Computed values

Within GGA-PBEsol, Al<sub>3</sub>PAs<sub>2</sub> [P6<sub>3</sub>mc, #186] is found to have a C<sub>13</sub> of 38.99 GPa, a C<sub>33</sub> of 155.6 GPa, a C<sub>44</sub> of 32.54 GPa, a Poisson's ratio ν<sub>H</sub> in the Hill approximation of 0.278, an empirical-model Hv of 6.055 GPa and a longitudinal wave speed c<sub>L</sub> in a polycrystal of 6.292 km/s.

Within r²SCAN, B4NP2As [Pmm2] is found to have an electron effective mass m* of 0.32 m_e.

Zr<sub>2</sub>Au<sub>2</sub>GaAl [P-6m2, #187] was studied in r²SCAN, where its bulk resistivity × MFP, c direction equals 9.408 10⁻¹⁶ Ω m².

ZnH<sub>2</sub>CdO<sub>2</sub>Cl<sub>2</sub> [P3m1, #156] was studied in DD-RSH-CAM, where its calculated smallest valence-to-conduction band gap at the same k-point equals 5.837 eV.

Within sX-LDA, Zn2STe [P3m1] (-1.5% uniaxial strain along [0001]) is found to have a calculated bandgap energy of 1.00 eV. Experimentally, unstrained ZnS0.5Te0.5 (alloy) has a band gap of 2.36 eV.

ZrTiV<sub>2</sub>Si<sub>2</sub> [P4mm, #99] was studied in r2SCAN-L, where its formation energy equals -0.67 eV per atom.

RbCd<sub>4</sub>P<sub>2</sub>Sb [R-3m, #166] (lattice parameters set to RbCd<sub>4</sub>P<sub>2</sub>As values) was studied in HSE, where its calculated smallest valence-to-conduction band gap at the same k-point equals 0.484 eV.

TiMo<sub>2</sub>CN<sub>2</sub> [P3m1, #156] was studied in GGA-PBEsol, where its lowest zone-centre optic mode frequency (negative when imaginary) equals 161.7 cm⁻¹.

Within MACE-MPA-0 (machine-learned potential), ZrScAg<sub>8</sub> [P4/m, #83] is found to have a V/N of 18.4 A^3/atom.

Cd3ZnS3Te [Pm] (+1% biaxial strain in the (010) plane) was studied in MACE-MPA-0+D3(BJ) (machine-learned potential), where its lowest zone-centre optic mode frequency (negative when imaginary) equals 37.95 cm⁻¹.

Within HSE03, L10 NiFe [P4/mmm] (+1.5% biaxial strain in the (110) plane) is found to have a V/N of 12.1 A^3/atom. Experiment gives unstrained NiFe (P4/mmm) a volume of 11.49 Å³/atom (diffraction).

Ta5V [P-3m1] was studied in r²SCAN (remark: without LO-TO splitting), where its highest phonon wavenumber at q = 0 (without LO–TO splitting) equals 194 cm⁻¹.

Within GGA-PBEsol, Ba2BiTaO6 [R-3] is found to have a lowest zone-centre optic mode frequency (negative when imaginary) of 16.65 cm⁻¹.

Pb<sub>2</sub>LaNbO<sub>6</sub> [I4/m, #87] was studied in MACE-MPA-0 (machine-learned potential) (remark: without LO-TO splitting), where its highest phonon wavenumber at q = 0 (without LO–TO splitting) equals 729 cm⁻¹.

Within rVV10, SNF [P-421c] is found to have a calculated smallest valence-to-conduction band gap at the same k-point of 3.202 eV.

Within OFR2, Zr2IClBr4 [Pm] (remark: doubtful: it includes the strain energy of another functional's geometry) is found to have a mixing energy relative to ZrIBr<sub>2</sub> and ZrClBr<sub>2</sub> in the Ama2 structure of -3.548 meV/atom.

Fr<sub>2</sub>CuBr<sub>5</sub> [P4/mmm, #123] was studied in HSE (remark: doubtful: it relaxed to a cell whose proportions differ from the given one's by over 8%), where its lowest zone-centre optic mode frequency (negative when imaginary) equals 25.06 cm⁻¹.

HfIrPtAu [Pmmm, #47] was studied in HSE (remark: without LO-TO splitting), where its highest phonon wavenumber at q = 0 (without LO–TO splitting) equals 172 cm⁻¹.

RuPd<sub>5</sub> [P-62m, #189] was studied in GGA-PBEsol, where its V/N equals 14.4 A^3/atom.

Within r²SCAN, As<sub>2</sub>SO<sub>6</sub> [C2/c, #15] (remark: doubtful: two programs disagree under PBEsol) is found to have a V/N of 13.8 A^3/atom. When As2SO6 (P21212) is measured, the volume is 14.31 Å³/atom (diffraction).

Within r2SCAN+D3(BJ), Zn<sub>2</sub>SiGeSe<sub>6</sub> [R3, #146] (remark: without LO-TO splitting) is found to have a highest phonon wavenumber at q = 0 (without LO–TO splitting) of 361 cm⁻¹.

Nb<sub>3</sub>Mo<sub>3</sub>PtAl [Pmm2, #25] was studied in GGA-PBEsol, where its V/N equals 15.9 A^3/atom.

Within r²SCAN, Ta<sub>4</sub>Au [I4/m, #87] is found to have a V/N of 17.9 A^3/atom.

Within GGA-PBEsol, SrMg<sub>3</sub>Pd<sub>2</sub> [P6/mmm, #191] is found to have an in-plane ρλ product of 17.30 10⁻¹⁶ Ω m², a bulk resistivity × MFP, c direction of 9.468 10⁻¹⁶ Ω m², a Poisson's ratio ν<sub>H</sub> in the Hill approximation of 0.285, a longitudinal wave speed c<sub>L</sub> in a polycrystal of 4.463 km/s, a transverse acoustic velocity v<sub>T</sub> in polycrystalline form of 2.449 km/s and a Debye temperature from elastic constants of 292.4 K.